Calculated properties

Within GW (G₀W₀@r²SCAN), MgCN2 in I-42d is found to have a calculated band gap of 5.8 eV.

Within r²SCAN, the (123) surface of Pd6CuCd5 in Immm is found to have a γ$_{surf}$ of 1.1 J/m2.

Within r²SCAN+U+rVV10, the bismuth nickel oxide Bi$_{2}$NiO$_{5}$ in P1 is found to have a net magnetic moment μ of 0.0 Bohr magnetons per atom.

Within r²SCAN, the calcium antimonide Ca$_{3}$Sb in P4/nmm is found to have a theoretical density of 2.89 g/cm^3, an energy relative to the most stable decomposition products of 9 meV/atom, a cohesive energy of the solid of 2.99 eV per atom and an electronic density of states at the Fermi level N(E$_{F}$) of 0.23 per eV per atom.

Within r²SCAN, intermetallic BaHfAg$_{4}$ in Pmma is found to have a calculated band gap of 0.0 eV.

Within r²SCAN+rVV10, NiCu2GeP4 in P1 is found to have a formation enthalpy of -0.2 eV per atom.

chrome carbide in Pnma (spin polarisation off) was studied in r²SCAN, where its G equals 185 GPa and its Young's modulus of elasticity equals 471 GPa. Experiment gives Cr3C2 (Pnma) a shear modulus of 182 GPa (polycrystal, ultrasonic interferometry) and a Young's modulus of 386 GPa (ceramic, 298 K, self-bonded sintered compact).

AlZrMoS5 in R3m was studied in r²SCAN+rVV10, where its formation enthalpy equals -1.3 eV per atom.

the gallium silicide GaSi$_{5}$ in P$\bar{3}$m1 was studied in r²SCAN, where its theoretical density equals 2.90 g/cm^3, its energy relative to the most stable decomposition products equals 26 meV/atom and its electronic density of states at the Fermi level N(E$_{F}$) equals 0.06 per eV per atom.

Within r²SCAN+U, Cr$_{2}$GeO$_{5}$ in P$\bar{3}$m1 is found to have a volume per atom of 11 Å3/atom.

the platinum chromium titanium oxide Pt$_{2}$CrTiO$_{6}$ in Cmmm was studied in r²SCAN+U, where its volume per atom equals 11 Å3/atom.

Within r²SCAN, the vanadium oxide V$_{3}$O$_{4}$ in I4$_{1}$32 is found to have a formation enthalpy of -2.5 eV per atom.

CaPb(CO3)2 in P21/c was studied in r²SCAN, where its calculated band gap equals 5.1 eV.

Within r²SCAN+rVV10, the sodium mercury germanide Na$_{2}$HgGe in P6$_{3}$/mmc is found to have a formation enthalpy of -0.2 eV per atom.

the calcium manganese germanide CaMn$_{3}$Ge in Pmma was studied in r²SCAN, where its theoretical density equals 4.87 g/cm^3, its energy relative to the most stable decomposition products equals 38 meV/atom, its cohesive energy of the solid equals 3.46 eV per atom and its electronic density of states at the Fermi level N(E$_{F}$) equals 0.32 per eV per atom.

V$_{3}$SiC$_{2}$ in P6$_{3}$/mmc was studied in r²SCAN, where its formation enthalpy equals -0.6 eV per atom.

the gallium hafnium nitride GaHfN in Pmn2$_{1}$ was studied in r²SCAN, where its formation enthalpy equals -1.2 eV per atom.

Within r²SCAN, VFe2Ir in P4/mmm is found to have a calculated band gap of 0.0 eV.

Within r²SCAN, CuBe2P2N5 in C2 is found to have a formation enthalpy of -0.7 eV per atom.

Within r²SCAN, MgZnBe4N4 in P2/m is found to have a formation enthalpy of -1.0 eV per atom.

TlCd3O(OH)4F3 in P1 was studied in r²SCAN+rVV10, where its net magnetic moment μ equals 0.0 Bohr magnetons per atom.

the zinc iron oxide ZnFeO$_{2}$ in Cm was studied in r²SCAN+U, where its theoretical density equals 5.25 g/cm^3 and its energy relative to the most stable decomposition products equals 49 meV/atom.

The (031) surface of MnFe6In3GaTiO18 in Pnn2 was studied in r²SCAN+U, where its γ$_{surf}$ equals 1.1 J/m2.

Within r²SCAN+rVV10, the zinc scandium sulfide Zn$_{2}$Sc$_{2}$S$_{5}$ in P2$_{1}$/c is found to have a theoretical density of 3.58 g/cm^3, an energy relative to the most stable decomposition products of 93 meV/atom and a cohesive energy of the solid of 4.59 eV per atom.